1. TlInTe5 (C2): PW91 (remark: doubtful: it includes the strain energy of another functional's geometry) energy measured from that of the I-4 ordering with an unlike-pair fraction of 100% -1.018 meV atom⁻¹
2. VWN2Se2 (P4/mmm), under biaxial strain of +3% in the (001) plane: PBE (remark: doubtful: the average over energy may be far from the value at the Fermi level itself, and can even change the other way) density of states within about 0.2 eV of the Fermi energy 0.575 states/eV per atom, degree of spin polarisation around EF 13.13 %
3. ZnTe (P6_422): PBEsol lowest Γ-point phonon frequency excluding acoustic modes (imaginary reported as negative) 50.00 cm-1
4. Sr2HfTiO6 (P4/mmm), P4/mmm order with 33% unlike pairs: PBEsol configurational energy (Fm-3m ordering taken as zero) 14.01 meV atom⁻¹
5. Sr3MnGaO6 (C2/c): PBE+U net magnetization 0.00 μB per atom
6. SnSi2CGe2 (P3m1): revPBE enthalpy of formation 0.27 eV/atom
7. Mg7V (Fm-3m): r²SCAN+rVV10 (remark: not the ground state) net magnetization 0.40 μB per atom
8. wurtzite ZnO (P63mc), -0.75% biaxial strain in the (0001) plane: MACE-MPA-0 (machine-learned potential) elastic strain energy 0.945 meV atom⁻¹, mean in-plane stress σ∥ (positive = tensile) -1.640 GPa
9. NbSiC2 (P3m1): AM05 density of states within about 0.2 eV of the Fermi energy 0.253 states/eV per atom
10. Cs2HgGeBr6 (P4/mmm), under biaxial strain of -3% in the (001) plane: PBEsol unit cell dimension a 5.320 Å, cell parameter along the c axis 22.73 Å, crystal density 5.258 g/cm3, mean NN distance 2.895 Å, minimum first-shell distance around Hg 2.668 Å, maximum distance from Hg to its first-shell neighbors 3.097 Å
11. YSc4In2N7 (R3m), biaxially strained by -3% in the (11-20) plane, cell otherwise fixed: PBEsol directionally averaged hole effective mass (harmonic mean) 0.389 m₀, elastic strain energy 35.56 meV atom⁻¹, mean in-plane stress σ∥ (positive = tensile) -16.61 GPa
12. Pb3Hf2O7 (I4/mmm): WC me* 0.38 m₀
13. CuPd5P2As2 (Fmm2), +2.4% biaxial strain in the (010) plane: PBEsol maximum distance from Cu to its first-shell neighbors 3.085 Å, out-of-plane strain normal to (010) -3.585 %
14. Fe3Ni2 (C2/m), -2.25% uniaxial deformation along [001]: PBE net magnetization 1.79 μB per atom; vs measured: unstrained Fe0.6Ni0.4 (alloy, Fm-3m): saturation moment per atom = 1.82 μB
15. Rh5B4 (P6_3/mmc), -1% uniaxial deformation along [11-20]: PBEsol (remark: doubtful) density of states within about 0.4 eV of the Fermi energy 0.323 states/eV per atom
16. In2O3 (R-3): SevenNet-0 (machine-learned potential) K0 117 GPa; vs measured: In2O3 (Ia-3): bulk modulus = 194 GPa (powder, XRD equation of state)
17. ordered Ge1.5Sn1.5C (R3m): PBE density of states within about 0.2 eV of the Fermi energy 0.211 states/eV per atom
18. Ti6Co7Ga16 (Fm-3m): PBE enthalpy of formation -0.37 eV/atom
19. Ta5Cr3Al2C6 (P3m1), under biaxial strain of +1.5% in the (0001) plane: PBE out-of-plane strain normal to (0001) -1.186 %
20. Co5Pt3Pd2 (P2/m), spins ferromagnetic: LDA (VWN) theoretical E_gap 0.00 eV
21. C2Si (P3m1), under biaxial strain of -2.4% in the (0001) plane: non-SCC DFTB (tight binding) (remark: without LO-TO splitting) highest Γ-point phonon frequency 1165 cm-1
22. tetragonal perovskite SrRuO3 (I4/mcm): PBE+rVV10L density of states within about 0.2 eV of the Fermi energy 0.464 states/eV per atom, degree of spin polarisation around EF -26.91 %, maximum spin magnetic moment on a single atom 1.228 μ_B; vs measured: SrRuO3 (perovskite, Pnma): ordered moment = 1.4 μB (for Ru, neutron diffraction)
23. ordered Hg0.5Cd0.5S0.75Se0.25 (P3m1), under biaxial strain of -0.5% in the (11-20) plane: PBEsol elastic strain energy 0.323 meV atom⁻¹, mean in-plane stress σ∥ (positive = tensile) -0.350 GPa
24. DyNi3Au2 (P6/mmm): PBE enthalpy of formation -0.35 eV/atom